DFT results

PET-OMAD-S (machine-learned potential) run on WC-type ZrS, -2% biaxial strain in the (10-10) plane (remark: without LO-TO splitting) finished: highest zone-center phonon = 347 cm⁻¹
r²SCAN+D3(BJ) run on NO2 in Im-3, at 2 GPa (remark: without LO-TO splitting) finished: highest zone-center phonon = 1810 cm⁻¹; vs expt.: NO2 (Im-3) at ambient pressure: highest zone-centre phonon 1724 cm⁻¹ (Raman)
r2SCAN run on HfCdCu2Se2Te2 in Fmm2 (remark: without LO-TO splitting) finished: highest zone-center phonon = 228 cm⁻¹
r2SCAN run on CoFeCaP2 in I-4m2 (remark: doubtful: it relaxed to a cell whose proportions differ from the given one's by over 8%; without LO-TO splitting) finished: highest zone-center phonon = 415 cm⁻¹
PBEsol run on SnGaAgSc in Pmmm (remark: without LO-TO splitting) finished: highest zone-center phonon = 240 cm⁻¹
SevenNet-l3i5 (machine-learned potential) run on PtCoF6 in R-3, -1.6% biaxial strain in the (10-10) plane (remark: without LO-TO splitting) finished: highest zone-center phonon = 566 cm⁻¹
r2SCAN run on MgP2O6 in P-31m (remark: without LO-TO splitting) finished: highest zone-center phonon = 910 cm⁻¹
r2SCAN run on Zn3Se2Te in P3m1 (remark: without LO-TO splitting) finished: highest zone-center phonon = 227 cm⁻¹